Calculated properties

DFT-PBEsol run on Ag6S2HCl (space group C2) finished: density = 6.695 g/cm³, lattice constant b = 6.459 Å, lattice constant c = 8.414 Å, β of the conventional cell = 93.99 °, mean distance from the Ag site to its first shell of neighbours = 2.363 Å
GW (G0W0 from PBE) run on stishovite (silica) (space group P4₂/mnm), +4.5% strain along [110], no Poisson relaxation finished: computed band gap = 7.21 eV; vs expt.: unstrained SiO2 (P42/mnm): optical gap 8.75 eV (single crystal, 290 K, optical absorption threshold)
revPBE+D3(BJ) run on monoclinic MgSn₃Zn₂O₆ (space group Pm), (001)-plane biaxial strain: -0.5% finished: computed band gap = 1.41 eV
MACE-MPA-0 (machine-learned potential) run on monoclinic Ga₄AlBN₆ (space group Cm) finished: volume = 10.5 Å³/atom
PET-OMat-S (machine-learned potential) run on monoclinic Ni₃Fe (space group P2/m) finished: energy of formation = -0.04 eV/atom
DFT (r2SCAN) run on In2VPO8 (space group Amm2) finished: volume = 12.9 Å³/atom
HSEsol run on w-aluminum nitride finished: computed smallest direct gap = 5.508 eV; vs expt.: band gap 6.2 eV (2H, 300 K)
CHGNet 0.3.0 (machine-learned potential) run on tetragonal Ba₂VCrO₆ (space group P4/mmm) (remark: without LO-TO splitting) finished: top optical phonon = 558 cm-1
DFT (LDA) run on cubic titanium nitride (space group Fm-3m), fixed ScN cell (remark: without LO-TO splitting) finished: top optical phonon = 346 cm-1
DFT-PBE run on rhombohedral Hg₅S₄Se (space group R3m) finished: volume = 27.8 Å³/atom
DFT-PBE run on orthorhombic nickel monosilicide (space group Pmmn), under an applied pressure of 4 GPa finished: lattice constant a = 2.980 Å, lattice constant b = 3.269 Å, lattice constant c = 4.695 Å, density = 6.301 g/cm³, mean distance to the nearest neighbour = 2.345 Å, shortest distance from Ni to its first shell of neighbours = 2.345 Å; vs expt.: NiSi (Pmmn): a = 3.021 Å (synchrotron powder XRD, on the paper's own axes); NiSi (Pnma) at ambient pressure: density 5.99 g/cm³
DFT-PBEsol run on orthorhombic CoFe (space group Cmmm), (001) plane strained biaxially by -3%, remaining dimensions unchanged finished: density of states within about 0.2 eV of the Fermi level = 0.959 states/eV per atom, spin polarisation near the Fermi level = -55.36 %, largest spin moment on one atom = 2.432 μB, energy relative to the unstrained cell = 36.83 meV/atom, mean in-plane stress, positive in tension = -17.73 GPa; vs expt.: unstrained CoFe (ordered CsCl type, Pm-3m): ordered moment 3.05 μB (for Fe, approximate)
PBE+D3(BJ) run on orthorhombic lithium hydrosulfide (space group Pmc2₁), -3% [010] uniaxial strain finished: energy relative to the unstrained cell = 2.349 meV/atom, uniaxial stress, positive in tension = -1.575 GPa
DFT-PBE run on rhombohedral Co₃SeSn₂S (space group R3m) finished: net moment = 0.14 μB/atom
DFT (r2SCAN) run on rhombohedral Ni₃SO₆ (space group R3) (remark: not the ground state) finished: largest spin moment on one atom = 1.637 μB
DFT-PBEsol run on BaCrO2 (space group P4/mmm) finished: net moment = 0.00 μB/atom
DFT-PBEsol run on LiSbTe2 (space group P-3m1), -1% uniaxial strain along [0001] finished: computed smallest direct gap = 0.701 eV
SevenNet-l3i5+D3(BJ) (machine-learned potential) run on cubic strontium selenide (space group Fm-3m), fixed SrTe cell finished: bulk modulus = 16 GPa; vs expt.: unstrained SrSe (6-coordinated): bulk modulus 45.2 GPa
DFT (LDA) run on rhombohedral Ge₂C₃ (space group R-3m), under an applied pressure of 1.5 GPa finished: density of states within about 0.2 eV of the Fermi level = 0.165 states/eV per atom
DFT-PBE run on Ti2SSe3, sheet finished: mean distance to the nearest neighbour = 2.502 Å, height between the outermost atoms = 3.190 Å, lattice constant a = 3.508 Å, lattice constant b = 12.14 Å, mean distance from the Ti site to its 6 nearest neighbours = 2.530 Å
DFT-PBEsol run on rhombohedral SrTi₂B₂O₇ (space group R32) (remark: doubtful: the gap is so narrow that the bands may be crossed or inverted) finished: computed band gap = 0.10 eV
DFT (r2SCAN) run on defect chalcopyrite zinc gallium selenide finished: volume = 24.1 Å³/atom
DFT (LDA) run on W2ReO9 (space group Cmmm), -0.75% uniaxial strain along [100] finished: volume = 13.2 Å³/atom
MACE-MPA-0+D3(BJ) (machine-learned potential) run on monoclinic BiSb₃SeTe₅ (space group Cm) finished: lowest optical phonon at the zone centre (negative if imaginary) = 26.64 cm⁻¹
DFT-PBE run on rhombohedral PbRe₂O₆ (space group R-3m), -1.2% [0001] uniaxial strain finished: mean transverse strain = -0.033 %
DFT (LDA) run on orthorhombic HZO (space group Cmmm) (remark: without LO-TO splitting) finished: top optical phonon = 802 cm-1
TPSS run on PdAg2Cu3Sn2 (space group Pm) (remark: doubtful: it includes the strain energy of another functional's geometry) finished: energy of formation = -0.09 eV/atom
rev-vdW-DF2 run on NbSn2S3Se3 (space group P3m1), -3% biaxial strain in the (0001) plane finished: density of states at the Fermi level = 0.305 states/eV per atom, energy relative to the unstrained cell = 19.59 meV/atom, mean in-plane stress, positive in tension = -4.711 GPa
DFT-PBEsol run on MoNiSi (space group F-43m) finished: net moment = 0.45 μB/atom
DFT (r2SCAN) run on monoclinic IrNi₃Si₄ (space group Pm) finished: density of states within about 0.2 eV of the Fermi level = 0.250 states/eV per atom
DFT (LDA) run on rhombohedral Cd₂AsBr (space group R-3m) (remark: without LO-TO splitting) finished: top optical phonon = 152 cm-1
DFT-PBE run on trigonal NbTaC (space group P3m1) finished: bulk modulus = 240 GPa